SbGaP₂ [P3m1, #156] was studied in MACE-MPA-0 (machine-learned potential), where its V/N equals 26.5 Å^3/atom. AlCu [P4/mmm, #123] ((110) biaxial strain, ε = +2%) was studied in PET-OMAD-S (machine-learned potential) (remark: doubtful: it relaxed to a cell whose proportions differ from the given one's by over 8%), where its lowest ω_opt(Γ) (< 0 if imaginary) equals 191.2 1/cm. TaMnB₄ [R3m, #160] ((0001) biaxial strain, ε = -2%) was studied in PBEsol, where its cell length a equals 2.935 Å, its unit-cell edge length c equals 20.29 Å, its density equals 9.183 g/cm³, its average distance from each atom to its closest neighbor equals 1.886 Å, its shortest B nearest-neighbour distance equals 1.695 Å and its longest B bond length in the first coordination shell equals 2.033 Å. monoclinic zirconium oxide (+2% [001] uniaxial strain) was studied in rigid-ion Morse (force field), where its V/N equals 11.9 Å^3/atom. As measured, unstrained ZrO2 (P21/c) has a volume of 11.74 Å³/atom (diffraction). Within r²SCAN, C54 titanium disilicide [Fddd, #70] (pressurized to 7.5 GPa) is found to have a longest Ti bond length in the first coordination shell of 2.725 Å and a ΔV/V0 of -4.528 %. Within PW91, BaB₂ZrO₆ [R-3, #148] ((0001) biaxial strain, ε = -2%) (remark: doubtful) is found to have an effective mass of electrons of 2.07 m0. TaW₄GeSi₉ [I4mm, #107] ((001) biaxial strain, ε = +1%) was studied in PET-OMAD-S (machine-learned potential), where its V/N equals 13.9 Å^3/atom. α-cristobalite silicon dioxide ((110) biaxial strain, ε = +1%) was studied in Tersoff (force field), where its V/N equals 15.5 Å^3/atom. When unstrained SiO2 (P41212) is measured, the volume is 14.27 Å³/atom (diffraction). Within PBE, Ga₅YN₆ [P3m1, #156] (remark: without LO-TO splitting) is found to have a maximum zone-center phonon frequency (no LO-TO splitting) of 717 1/cm. ordered Sc₀.₅Ga₀.₅N [R-3m, #166] was studied in PBEsol, where its E_form equals -1.10 eV atom⁻¹. Zr2FeSe2S2 [Cm] (-1% biaxial strain in the (001) plane) was studied in LDA, where its highest spin moment of any atom equals 2.383 μB. A sheet of SnSe was studied in HSE06@PBE, where its theoretical lowest direct bandgap equals 1.381 eV.